Formula & Space group & Case & Functional & Remark & Result & expt. \\
\hline
YLuTa2O8 & C2 & - & HSE06@PBE & - & calculated widest gap near the Fermi level 5.938 eV; calculated gap between filled and empty levels 5.938 eV & - \\
ordered MoS1.5Se0.5 & P-3m1, #164 & Cl_S defect (site 1 of 3), 1 in 18 & SCAN & - & calculated widest gap near the Fermi level 0.273 eV; calculated gap between filled and empty levels 0.000 eV & MoS1.5Se0.5 (alloy, P63/mmc): optical gap = 1.79 eV (1 layer, photoluminescence) \\
GaAl5N6 & P3m1, #156 & - & HSEsol & - & calculated widest gap near the Fermi level 4.798 eV; calculated gap between filled and empty levels 4.798 eV & - \\
InGaAlP3 & Imm2 & Sb substituting for P (next to 2 Al and 2 In), 1 in 15 & DFT (PBE) & - & calculated widest gap near the Fermi level 1.451 eV; calculated gap between filled and empty levels 1.451 eV & - \\
Ge2Si & P3m1 & neutral Ge-on-Si antisite (site 1 of 2), 24-atom cell & r²SCAN0 & - & calculated widest gap near the Fermi level 1.855 eV; calculated gap between filled and empty levels 1.855 eV & - \\
Cd5S3Se2 & R3m & In substituting for Cd (site 1 of 5), 6.67% In & HSE06+D3(BJ) & - & calculated widest gap near the Fermi level 1.256 eV; calculated gap between filled and empty levels 0.000 eV & - \\
magnesium oxide & - & Au_Mg defect, 12.5% Au & HSE06 hybrid DFT & doubtful & calculated widest gap near the Fermi level 1.673 eV & undoped MgO (rock-salt, Fm-3m): band gap = 7.8 eV (approximate) \\
ordered Mg0.75Zn0.25O & R-3m, #166 & - & DFT (PBE) & - & calculated widest gap near the Fermi level 3.498 eV; calculated gap between filled and empty levels 3.498 eV & - \\
Si2N2O & Cmc21 & Cl substituting for O, 1 in 6 & HSE06@PBE & - & calculated widest gap near the Fermi level 4.504 eV; calculated gap between filled and empty levels 1.129 eV; net spin moment of the cell 1 μB; largest spin moment on one atom 0.167 μB & - \\
fergusonite YNbO4 & C2/c & N substituting for O (3-fold site), 6.25% N & HSE06@PBE & - & calculated widest gap near the Fermi level 2.748 eV; calculated gap between filled and empty levels 2.051 eV; net spin moment of the cell 1 μB; largest spin moment on one atom 0.247 μB & YNbO4 (C2/c): optical gap = 4.4 eV (at an unstated temperature, from Tauc plots of transmittance, on a single crystal) \\
rock-salt strontium selenide & - & Cl_Se defect, 1 in 16 & DFT (PBE) & - & calculated widest gap near the Fermi level 2.252 eV; calculated gap between filled and empty levels 0.000 eV & undoped SrSe (NaCl type, Fm-3m): band gap = 3.81 eV (single crystal, 2 K, indirect, X conduction band to Γ valence band) \\
ordered Mg0.5Zn0.5O & R-3m, #166 & - & HSE06@PBE & - & calculated widest gap near the Fermi level 4.175 eV; calculated gap between filled and empty levels 4.175 eV & Mg0.5Zn0.5O (alloy, P63mc): band gap = 4.5 eV (film) \\
HfZr2TiO8 & I-42m & neutral Hf-on-Zr antisite, 24-atom cell & HSE06 hybrid DFT & - & calculated widest gap near the Fermi level 5.100 eV; calculated gap between filled and empty levels 5.100 eV & - \\
GaAl3P3As & Pmm2 & Cd substituting for Ga, 1 in 4 & DFT (PBE) & - & calculated widest gap near the Fermi level 1.307 eV; calculated gap between filled and empty levels 0.000 eV & - \\
In3Al5P8 & Cm & - & HSE06+D3(BJ) & - & calculated widest gap near the Fermi level 2.164 eV; calculated gap between filled and empty levels 2.164 eV & - \\
ordered GaTe0.75Se0.25 & P3m1, #156 & - & r²SCAN+D3(BJ) & - & calculated widest gap near the Fermi level 0.727 eV; calculated gap between filled and empty levels 0.727 eV & - \\